DFT results

formula & space group & system & measured & functional & remark & result \\
\hline
ZrO & C2/m, monoclinic & - & ZrO (Fm-3m): volume 12.33 Å³/atom (diffraction) & DFT-r2SCAN & - & mean atomic volume 13.7 Å3/atom \\
InTa$_4$Te$_8$ & R3m, rhombohedral & (11$\bar{2}$0) face & - & DFT-r2SCAN & on (11−20), next to Ta & E$_{FS}$(CH$_4$ dissociation, adjacent fragments, r²SCAN) 0.11 eV \\
CuGeAsTe & P2/m, monoclinic & - & - & r²SCAN+rVV10 & - & shear modulus 20 GPa; modulus of elasticity 53 GPa \\
Al2Ge2O7 & Fdd2 & - & - & DFT-HSE06 & - & n-type Fermi surface complexity factor N$_v$*K* from HSE06 1; m$_e$* (HSE06, lightest direction) 0.37 m₀; HSE06 electron effective mass along the heaviest direction 0.42 m₀; smallest HSE06-calculated vertical energy difference between the electron band and the next band near the CB edge 1.88 eV; assured electron Fermi-surface complexity factor N$_v$*K* at the HSE06 level 1; assured electron density-of-states effective mass (HSE06) 0.39 m₀ \\
CoAl3Si2O10 & Pca21 & - & - & DFT-r2SCAN & - & incompressibility 175 GPa \\
Nb$_7$SeS$_2$ & C2/m, monoclinic & - & - & DFT-r2SCAN & - & mean atomic volume 18.3 Å3/atom \\
Cd(OH)F & P6$_3$mc, hexagonal & - & - & r²SCAN+rVV10, averaged at 300 K & - & average hole effective mass 2.65 m₀ \\
Pd8CuAg5Hg2 & C2/m & (001) surface & - & RPBE & - & energy of adsorption of OOH (GGA-RPBE) 4.15 eV \\
Na2PtAu3 & R-3m & - & - & DFT-r2SCAN & - & shear modulus 40 GPa; modulus of elasticity 106 GPa \\
La$_{12}$YSn$_2$VO$_{24}$ & R$\bar{3}$, rhombohedral & - & - & DFT-r2SCAN & - & mean atomic volume 17.2 Å3/atom \\
OsSiS & Pmn2$_1$, orthorhombic & - & - & r²SCAN+rVV10 & - & incompressibility 194 GPa \\
TaSeCl & Pmn2$_1$, orthorhombic & - & - & vdW-DF-cx & - & mean atomic volume 21.6 Å3/atom \\
ErHfN$_2$ & Fd$\bar{3}$m, cubic & neutral vacancy on the nitrogen sublattice (VN), N-rich limit & - & DFT-r2SCAN & - & formation energy E$_f$ 4.52 eV \\
SrCa$_2$Al$_2$N$_4$ & Pnna, orthorhombic & - & - & DFT-r2SCAN & - & mean atomic volume 14.4 Å3/atom \\
Ca$_3$Hf$_5$C$_5$O$_3$ & P4/nmm, tetragonal & - & - & DFT-r2SCAN & - & incompressibility 181 GPa \\
Mg$_{24}$PN$_{15}$ & R$\bar{3}$, rhombohedral & (40$\bar{4}$1) face & - & DFT-r2SCAN & - & surface energy per unit area 1.09 J/m² \\